First-principles data

PBE0@PBE predicts that GeZrO4 (space group Cmmm) (+1% uniaxial strain along [010]) has a computed band gap Eg of 3.98 eV.

LDA predicts that AgInSSe (space group R3m) (remark: doubtful: it includes the strain energy of another functional's geometry) has a formation energy per atom of -0.38 eV per atom.

GGA-PBE gives VPtSSe3 (space group Pm) a magnetic moment per atom of 0.16 μB per atom.

MACE-MPA-0 (machine-learned potential) gives Ti4CrAlN2 (space group P-6m2) (+1% uniaxial strain along [0001], other dimensions held) a ΔE vs. the undeformed cell of 1.099 meV atom⁻¹ and a uniaxial normal stress (compression negative) of 2.716 GPa.

RPBE gives Ge3C (space group P3m1) an average DOS within approximately ±0.2 eV of the Fermi level of 0.166 states/eV per atom.

PET-OMAD-S (machine-learned potential) gives chalcopyrite copper gallium telluride (space group I-42d) (+1.6% biaxial strain in the (001) plane, other dimensions held) a ΔE vs. the undeformed cell of 4.790 meV atom⁻¹ and an average in-plane stress (σxx + σyy)/2 (tensile > 0) of 1.707 GPa.

GGA-PBEsol gives AgLiCl2 (space group R-3m) an electron effective mass m* of 0.37 m_0.

MACE-MPA-0 (machine-learned potential) predicts that Sc2GeSnO7 (space group Cm) has a formation energy per atom of -2.62 eV per atom.

GGA-PBEsol predicts that SiO2 (silicon dioxide) (space group Fd-3m) has a lowest optical-branch frequency at the BZ center (negative for an imaginary mode) of -85.85 1/cm and an ε∞ (isotropic average) of 2.082. When SiO2 (amorphous) is measured, the electronic permittivity is 2.13 (293 K, square of refractive index).

RPBE+U predicts that spinel cobalt rhodite (at 6 GPa) has a computed band gap Eg of 0.99 eV.

LDA gives ReO3-type tungsten(VI) oxide (+1.6% uniaxial strain along [001], other dimensions held) (remark: without LO-TO splitting) a maximum zone-center phonon frequency (no LO-TO splitting) of 597 1/cm.

PET-OMat-S+D3(BJ) (machine-learned potential) predicts that Be2AsI (space group P3m1) has a mean atomic volume of 20.8 Å³ per atom.

GGA-PBEsol predicts that Ba2SrTi3O9 (space group Cmmm) (-0.8% uniaxial strain along [100]) has a ΔE vs. the undeformed cell of 0.812 meV atom⁻¹ and a uniaxial normal stress (compression negative) of -2.368 GPa.

PET-OMat-S (machine-learned potential) gives RuNiCu2 (space group Cm) (remark: without LO-TO splitting) a maximum zone-center phonon frequency (no LO-TO splitting) of 271 1/cm.

revPBE predicts that Pb2BiNbO6 (space group P4/mmm) has an average DOS within approximately ±0.2 eV of the Fermi level of 0.138 states/eV per atom.

GGA-PBE gives TiMoN2 (space group P3m1) (-1% biaxial strain in the (0001) plane) a mean atomic volume of 9.8 Å³ per atom.

PET-OMat-S (machine-learned potential) gives Ti3MoN4 (space group Cmmm) a formation energy per atom of -1.39 eV per atom.

GGA-PBEsol gives WMoO6 (space group Pmm2) a unit cell dimension a of 3.766 Å, a unit cell dimension b of 7.489 Å, a lattice constant c of 3.952 Å, a crystallographic density Dx of 5.598 g cm⁻³, a mean NN distance of 1.818 Å and a smallest first-neighbour distance of tungsten of 1.766 Å.

PBE+U gives CsCuVO4 (space group P31c) a unit cell dimension a of 5.676 Å and a lattice constant c of 9.667 Å.

PET-OMAD-S (machine-learned potential) predicts that GaAlN2 (space group P3m1) (-2% biaxial strain in the (0001) plane) has a ΔE vs. the undeformed cell of 12.06 meV atom⁻¹ and an average in-plane stress (σxx + σyy)/2 (tensile > 0) of -9.073 GPa.

SevenNet-0 (machine-learned potential) gives AuPdIn (space group P63/mmc) an elastic stiffness constant C11 of 116.5 GPa, an elastic stiffness constant C12 of 123.8 GPa, an elastic stiffness constant C13 of 88.90 GPa, an elastic stiffness constant C33 of 173.6 GPa and an elastic stiffness constant C44 of 0.11 GPa.

LDA gives shandite Ni3Sn2S2 (at 5 GPa) a mean atomic volume of 14.7 Å³ per atom. In experiments on Ni3Sn2S2 (R-3m) at ambient pressure, the volume is 16.25 Å³/atom (diffraction).

GGA-PBE gives CrSi (chromium monosilicide) (space group Pm-3m) an average DOS within approximately ±0.2 eV of the Fermi level of 1.103 states/eV per atom, an average Fermi velocity of 3.217 10⁵ m/s, a spin polarization near EF of -20.27 %, a maximum atom-resolved spin moment of 1.182 μB and a ΔE relative to P213 of 243.1 meV atom⁻¹.

GGA-PBE predicts that PbSiCSn (space group P3m1) has a crystallographic density Dx of 6.721 g cm⁻³, a mean NN distance of 2.257 Å, a unit cell dimension a of 3.486 Å, a lattice constant c of 8.591 Å and a mean Pb-site bond distance (CN = 4) of 3.303 Å.